| Crystal | System | Method | V/N [Å³/atom] | experiment |
|---|---|---|---|---|
| monoclinic H<sub>2</sub>CdO<sub>2</sub> | ε_[100] = -1%, uniaxial | PET-OMAD-S (machine-learned potential) | 10 | unstrained H2CdO2 (Cm): volume 9.85 Å³/atom (diffraction) |